| formula | symmetry | case | functional | calculated bandgap [eV] | experiment |
|---|---|---|---|---|---|
| CoMg₄Rh₃Si₂ | Amm2, #38 | - | OFR2 | 0.00 | - |
| Ag2Cu5 | R-3m | (11-20) surface, 5.3 Å film | DFT-HSE06 | 0.00 | - |
| Al₈Hf₂Ir | P4/mmm, #123 | - | DFT-HSE06 | 0.00 | - |
| PdTa₂Te₆ | C2/m, #12 | 2D sheet, 1 layer thick | rev-vdW-DF2 | 0.00 | - |
| Au₈Cu₂Mn | - | (110)-oriented film, around 8 Å in thickness, indices relative to the ordered structure's axes, outermost Au exchanged for Hg | PBEsol+DMFT | 0.00 | - |
| AgRuScY | P4mm, #99 | - | HSE12s+SOC | 0.00 | - |
| GeI₂ | R-3m, #166 | - | HISS | 2.86 | GeI2 (P-3m1): band gap 2.59 eV (optical measurement) |
| CuHfSi₄Zr | Cmcm, #63 | (001)-oriented surface, 5.5 Å thick | DFT-HSE06 | 0.00 | - |
| Rb2ZnAsH | P21/m | - | HSE12s | 2.19 | - |
| Mo₃TaTi₂ | P3m1, #156 | (11-20)-oriented surface, 4.5 Å thick | DFT-PBEsol | 0.00 | - |
| Ir₄Mg | I4/m, #87 | (110)-oriented surface, 4.3 Å thick | r2SCAN+rVV10 | 0.00 | - |
| ordered Cs₁.₅K₀.₅S | P-4m2, #115 | - | DFT-HSE06 | 2.78 | - |